When Pb₃C₂Ge (P3m1) (at 1 GPa) is calculated with PBEsol+SOC, the volume per atom is 21.5 Å³ per atom.
When CdZn₂O₃ (P3m1) is calculated with GGA-PBEsol, the volume per atom is 13.2 Å³ per atom.
When NbMoN2 (P63/mmc) is calculated with GGA-PBE, the volume per atom is 10.4 Å³ per atom.
When LiPd₂Pb (Fm-3m) is calculated with rSCAN, the volume per atom is 16.7 Å³ per atom. When it is measured, the volume is 16.26 Å³/atom (diffraction).
When ordered Sc₀.₅In₀.₅N (C2/m) (+1.6% [001] uniaxial strain) is calculated with SevenNet-l3i5+D3(BJ) (machine-learned potential), the volume per atom is 12.1 Å³ per atom.
We ran PET-MAD-S 1.6+D3(BJ) (machine-learned potential) on ordered Sc₀.₈In₀.₂N (R-3m) and found that its volume per atom is 11.4 Å³ per atom.
When CaLa4HgSe8 (I-4) is calculated with PET-MAD-S 1.6 (machine-learned potential), the volume per atom is 26.7 Å³ per atom.
When Au3In2 (P-3m1) (-1.2% biaxial strain in the (0001) plane) is calculated with GGA-PBE, the volume per atom is 21.7 Å³ per atom.
When Pb3HgVP4 (P-43m) (at 2 GPa) is calculated with GGA-PBEsol, the volume per atom is 25.8 Å³ per atom.
We ran GGA-PBEsol on AuPO₂ (R-3m) and found that its volume per atom is 12.9 Å³ per atom.
When BiAlPAs (Pmm2) is calculated with SevenNet-l3i5 (machine-learned potential), the volume per atom is 28.2 Å³ per atom.
We ran GGA-PBE on ordered Si₀.₅Ge₀.₅ (Pmma) ((001) biaxial strain, ε = -1%) and found that its volume per atom is 21.7 Å³ per atom.